Computed values

compound	space group	system	theory	remark	result	experimental value
Y3Ga5O12	Ia-3d	-	BEEF-vdW	-	calculated band gap E_g 3.4 eV	optical gap 5.5 eV (295 K, absorption onset)
Heusler Co₂FeGe	-	-	r²SCAN	-	magnetic moment 1.5 μB per atom	saturation moment per atom 1.48 μB (Heusler)
K2CuIn3Se6	C2/c	on the r2SCAN+rVV10 structure	HISS	-	calculated lowest direct bandgap 2.25 eV	-
Ni3Sn4	C2/m	-	PBEsol	-	unit-cell edge length a 12.113 angstrom; b-axis length 4.034 angstrom; lattice constant c 5.187 angstrom; lattice parameter β 105.27 °	a = 12.214, b = 4.06, c = 5.219 Å (diffraction, on the paper's own axes)
C15 LuIr₂	-	-	LAK	-	cell volume per atom 18 Å³ per atom	volume 17.18 Å³/atom (diffraction)
CoGa₃	P4₂/mnm	-	LDA	-	spin contribution to the Co magnetic moment 0.00 Bohr magnetons	-
tetragonal scheelite BiVO₄	I4₁/a	-	LDA	-	heat of formation -2.2 eV/atom	-
La4Ni3O10	Cmce	-	BEEF-vdW	-	calculated band gap E_g 0.0 eV	-
Na₃MoO₄Cl	P4/nmm	-	MS2	-	cell volume per atom 16 Å³ per atom	volume 16.66 Å³/atom (296 K, diffraction)
cubic Laves phase ScAl₂	-	-	LAK	-	heat of formation -0.5 eV/atom	formation enthalpy -141.6 kJ/mol (reaction calorimetry)
SbTeI	C2/m	-	MS2	-	calculated lowest direct bandgap 1.31 eV	-
CrP₄	C2/c	-	SCAN	-	cell volume per atom 16 Å³ per atom	-
orthorhombic PdS₂	-	-	HSE06+D3	-	calculated lowest direct bandgap 1.71 eV	-
cubanite (CuFe2S3)	Pnma	-	rVV10	-	elastic stiffness constant C33 99.1 GPa; elastic stiffness constant C44 25.1 GPa; elastic stiffness constant C66 17.0 GPa	-
pyrite-type NiS₂	Pa3̄	-	r²SCAN	in its own antiferromagnetic order	magnetic moment 0.0 μB per atom	-
Ba₂YCu₄O₈	Cmmm	-	rev-vdW-DF2	-	bulk modulus K 116 GPa	bulk modulus 120 GPa (adiabatic)
wurtzite AlN	P6₃mc	-	PBE	-	heat of formation -1.4 eV/atom	formation enthalpy -318 kJ/mol (298 K, Kubaschewski thermochemical tables)
Heusler Ni₂VSn	Fm3̄m	-	rVV10	-	unit-cell edge length a 6.082 angstrom	a = 6.035 Å (diffraction)
MnPS₃	C2/m	geometry: r2SCAN-rVV10	r²SCAN with its own U and V	-	spin contribution to the Mn magnetic moment 4.53 Bohr magnetons	ordered moment 4.43 μB (for Mn, by neutron diffraction)
MAX-phase Ti₂GeC	-	-	PBE	-	orientation-averaged shear modulus G 107 GPa; Young's modulus (isotropic average) 260 GPa; effective isotropic Poisson ratio 0.220; elastic stiffness constant C11 286 GPa; elastic stiffness constant C12 76.4 GPa; elastic stiffness constant C13 95.4 GPa	-
Fe₂Mo₃O₈	P6₃mc	-	rev-vdW-DF2	-	heat of formation -1.8 eV/atom	-
orthorhombic CoP	-	-	OFR2	-	spin contribution to the Co magnetic moment 0.00 Bohr magnetons	-
α-Mg3Bi2	P-3m1	-	HSE06	-	calculated band gap E_g 0.2 eV	Mg3Bi2 (amorphous): optical gap 0.42 eV (film, annealed at 200 K, 40.4 at.% Bi, optical absorption)
Ga₄SnS₇	Pc	-	r²SCAN+rVV10	-	heat of formation -0.8 eV/atom	-